DFT results

Au$_2$BrF in I4$_1$md was studied in PBE+D3(BJ), where its m$_e$* equals 0.91 m_e.
Within rigid-ion Morse (force field), BaZnO2 in P3121 (+1.5% biaxial strain in the (0001) plane) is found to have a mean atomic volume of 17.3 Å3/atom. Experiment gives unstrained BaZnO2 (P3121) a volume of 17.00 Å³/atom (diffraction).
Ge$_3$N$_4$ in I$\bar{4}$3d was studied in HSE06@PBE, where its calculated band gap equals 3.32 eV.
Na$_3$H$_6$TaO$_7$ in R3 (biaxial ε$_∥$ = +0.8%, (0001) plane) was studied in GGA-PBE (remark: doubtful), where its directional harmonic mean hole mass ⟨1/m$_h$*⟩⁻¹ equals 5.110 m_e.
Within GW (G₀W₀@LDA), InGaP$_2$ in P3m1 (ε$_{biax}$ = +2.4% in the (0001) plane, all other strains zero) is found to have a calculated minimum vertical band gap of 0.965 eV. As measured, unstrained InGaP2 (alloy, F-43m) has a band gap of 1.9 eV (295 K).
W$_3$Mo$_5$N$_8$ in P3m1 was studied in GGA-PBE, where its DOS near E$_F$ (about ±0.4 eV) equals 0.382 states/eV per atom.
MgZnTi$_2$O$_6$ in C2/c was studied in r²SCAN, where its formation energy per atom equals -2.88 eV per atom.
Within GGA-PBEsol, TiMo in Cmmm (remark: without LO-TO splitting) is found to have a highest phonon wavenumber at q = 0 (without LO–TO splitting) of 235 cm⁻¹.
Within GGA-PBEsol, VMgAs in C2 (on the lattice of VInAs) is found to have an average nearest-neighbour interatomic distance of 2.588 angstrom and a mean first-shell distance ⟨R⟩ for the Mg site of 3.019 angstrom.
Within LDA, GeSiN$_2$O in Cm (ε$_{biax}$ = -1.5% in the (001) plane, all other strains zero) is found to have a m$_e$* of 0.46 m_e.
α-Mg$_2$SiO$_4$ (at 7.5 gigapascals) was studied in rigid-ion Morse (force field), where its mean atomic volume equals 10.0 Å3/atom. Measurements on Mg2SiO4 (Pnma) at ambient pressure find a volume of 10.33 Å³/atom (298 K, diffraction).
NbTiMoN3 in Amm2 (+1.6% biaxial strain in the (001) plane, other dimensions held) was studied in r²SCAN, where its DOS near E$_F$ (about ±0.2 eV) equals 0.090 states/eV per atom, its strain energy equals 12.95 meV/atom and its mean in-plane stress σ$_∥$ (positive = tensile) equals 12.71 GPa.
Within PET-MAD-S 1.6 (machine-learned potential), In$_4$AlGaSb$_6$ in P3m1 (biaxial ε$_∥$ = -1.6%, (0001) plane) is found to have a strain energy of 5.010 meV/atom and a mean in-plane stress σ$_∥$ (positive = tensile) of -1.532 GPa.
Within GGA-PBE, Hf8O13 in R-3 (+1.6% biaxial strain in the (10-10) plane) (remark: doubtful) is found to have a m$_e$* of 0.49 m_e.
GaAlNP in P3m1 was studied in PET-OMAD-S (machine-learned potential), where its B$_0$ equals 110 GPa.
KBiZrTiO₆ in Cm, No. 8 was studied in WC (remark: doubtful), where its m$_e$* equals 2.73 m_e.
tetrataenite (NiFe) was studied in GGA-PBEsol, where its lowest zone-center optical phonon frequency (negative if imaginary) equals 212.1 cm⁻¹.
Within HSE06@PBE, Y$_2$O$_3$ in P6/mmm (relaxed from P321) is found to have a calculated band gap of 3.58 eV. In experiments on Y2O3 (cubic, Ia-3), the band gap is 5.6 eV.
WMo$_5$N$_6$ in C2/m was studied in PET-OMat-S (machine-learned potential), where its Voigt–Reuss–Hill shear modulus equals 215.9 GPa, its Young's modulus (Voigt–Reuss–Hill average) equals 536.7 GPa, its Poisson's ratio (Hill) equals 0.243, its longitudinal wave speed c$_L$ in a polycrystal equals 7.865 km s⁻¹, its polycrystalline shear wave velocity equals 4.584 km s⁻¹ and its Debye characteristic temperature from elastic data equals 701.1 K.
Nb$_2$S$_3$Se in P3m1 was studied in optB88-vdW, where its DOS near E$_F$ (about ±0.2 eV) equals 0.936 states/eV per atom.
Within r²SCAN, V$_2$N in P$\bar{3}$m1 (constrained to the Ta$_2$N lattice) (remark: without LO-TO splitting) is found to have a highest phonon wavenumber at q = 0 (without LO–TO splitting) of 461 cm⁻¹.
Zn$_2$SSe in P$\bar{4}$m2 was studied in CHGNet 0.3.0 (machine-learned potential), where its mean atomic volume equals 21.8 Å3/atom.
Within r²SCAN, WRu$_2$ in P$\bar{3}$m1 (remark: without LO-TO splitting) is found to have a highest phonon wavenumber at q = 0 (without LO–TO splitting) of 219 cm⁻¹.
A freestanding sheet of WReO$_6$ was studied in GGA-PBE (remark: doubtful), where its DOS near E$_F$ (about ±0.2 eV) equals 0.269 states/eV per atom.
Within GGA-PBE, tetragonal HfO$_2$ (under uniaxial strain of +1% in the [001] direction) is found to have a strain energy of 0.908 meV/atom and a uniaxial tensile stress (negative in compression) of 2.592 GPa.
In$_3$BSb$_4$ in Pm was studied in GGA-PBE, where its formation energy per atom equals 0.16 eV per atom.
Within GLLB-SC, Al2SeS in P3m1 (+4.5% biaxial strain in the (0001) plane) is found to have a calculated minimum vertical band gap of 2.860 eV.
Within MACE-MPA-0 (machine-learned potential), rock-salt InN (constrained to the ScN lattice) is found to have a longitudinal wave speed c$_L$ in a polycrystal of 7.383 km s⁻¹, a polycrystalline shear wave velocity of 3.870 km s⁻¹ and a Debye characteristic temperature from elastic data of 570.7 K. As measured, unstrained InN (P63mc) has a Debye temperature of 660 K (calorimetric, fit over narrow temperature range, heat capacity Debye fit).
Within GGA-PBE, La$_2$YSc$_3$O$_9$ in P4/mmm is found to have a mean atomic volume of 13.3 Å3/atom.
Within PBE+U, Bi$_2$Fe$_4$O$_9$ in P2$_1$/c is found to have a maximum site-projected spin moment of 4.290 μB. In experiments on Bi2Fe4O9 (Pbam), the ordered moment is 3.52 μB (single crystal, for Fe, 15 K, single-crystal neutron diffraction).
Within GGA-PBE, SnPbGeSi3N8 in Pm (+2% biaxial strain in the (001) plane, other dimensions held) is found to have an average nearest-neighbour interatomic distance of 1.823 angstrom, a minimum first-shell coordination distance d$_{min}$ of Pb of 2.084 angstrom and a distance from Pb to its farthest first-shell neighbor of 2.203 angstrom.
Within HSE06@PBE, Rb$_2$MgF$_4$ in I4/mmm (constrained to the K$_2$MgF$_4$ lattice) is found to have a calculated band gap of 9.28 eV.